Calculated properties

crystal & space group & system & functional & remark & atomic volume [Å^3/atom] & measured \\
\hline
ScIn$_{2}$Al & No. 119 & - & LAK & - & 22.1 & - \\
Mg$_{4}$SSe$_{2}$Te & No. 160 & - & PBEsol+D3(BJ) & - & 26.6 & - \\
Co2Ni2GeTi & P4mm & - & DFT-r2SCAN & doubtful: it relaxed to a cell whose proportions differ from the given one's by over 8% & 12.1 & - \\
Zn2Cd2SeTe3 & C2 & - & DFT-r2SCAN & - & 30.1 & - \\
RbNaMgO$_{2}$ & No. 15 & - & DFT-PBEsol & - & 15.8 & - \\
BaNi$_{2}$P$_{2}$ & No. 139 & at 1.5 gigapascals & r2SCAN+SOC & - & 18.0 & - \\
Ta$_{2}$TiRh$_{9}$ & No. 164 & - & DFT-r2SCAN & - & 14.3 & - \\
MgZnTe2 & I-42d & - & DFT-PBEsol & - & 30.6 & - \\
NaLi$_{3}$Be$_{2}$Te$_{3}$S & No. 8 & - & r2SCAN+rVV10 & - & 21.1 & - \\
AcLaTl$_{2}$S$_{4}$ & No. 10 & - & DFT-HSE06 & - & 30.5 & - \\
AgPdAl$_{2}$ & No. 225 & - & AM05 & - & 14.8 & - \\
HfSSe & No. 156 & at 2 gigapascals & rVV10 & - & 23.1 & - \\
GaAl$_{2}$N$_{3}$ & No. 71 & - & DFT-r2SCAN & - & 8.6 & - \\
titanite-type CaGe$_{2}$O$_{5}$ & No. 15 & -2% axial strain in the [010] direction & rigid-ion Morse (force field) & - & 11.8 & unstrained CaGe2O5 (P1): volume 11.28 Å³/atom (diffraction) \\
MgZn$_{2}$Se$_{3}$ & No. 164 & - & MACE-MPA-0 (machine-learned potential) & - & 19.8 & - \\
Ti$_{2}$Co$_{2}$Cu & No. 71 & - & EAM (force field) & - & 14.4 & - \\
Ga2AlAsSb2 & P3m1 & +0.75% uniaxial strain along [0001] & LAK & - & 28.6 & - \\
Sr$_{2}$Ca$_{2}$Zn$_{2}$P$_{2}$BiSb & No. 8 & - & CAM-B3LYP+SOC & - & 27.4 & - \\
TaRu$_{2}$Ti & No. 225 & - & SOGGA11 & - & 15.4 & - \\
ordered In0.25Ga0.25Al0.5N & P-42m, no. 111 & biaxial ε∥ = +0.8%, (110) plane & PET-OMat-S (machine-learned potential) & - & 12.3 & - \\
half-Heusler ScAuSn & F-43m & -3% uniaxial strain along [001] & DFT-PBEsol & - & 21.8 & unstrained ScAuSn (F-43m): volume 22.04 Å³/atom (diffraction) \\
InAg & No. 194 & - & HSE03 & - & 23.4 & - \\
NbMn$_{4}$Cd & No. 216 & - & MS-B86bl & doubtful & 13.2 & - \\
rock salt silicon monotelluride & - & - & DFT (LDA) & - & 22.9 & - \\
InAl$_{2}$NAs$_{2}$ & No. 119 & - & MS2 & - & 19.0 & - \\
Mo$_{3}$SnS$_{7}$Te & No. 156 & -0.5% axial strain in the [1$\bar{1}$00] direction & rVV10 & - & 20.5 & - \\
C54 TiSi2 & Fddd & - & DFT-PBEsol & - & 13.8 & volume 14.14 Å³/atom (diffraction) \\
RuCu$_{2}$Al & No. 216 & - & DFT-HSE06 & - & 12.6 & - \\
LiCaAs & P4/nmm & - & DFT-r2SCAN & - & 28.4 & - \\
NbWAsP & Imm2 & - & DFT-HSE06 & - & 15.7 & - \\
MgBi$_{2}$O$_{6}$ & No. 136 & +1% (001) biaxial strain & DFT (LDA) & - & 12.9 & - \\
Ga$_{3}$AlPAs$_{3}$ & No. 156 & -2% (0001) biaxial strain & mBEEF & - & 21.7 & - \\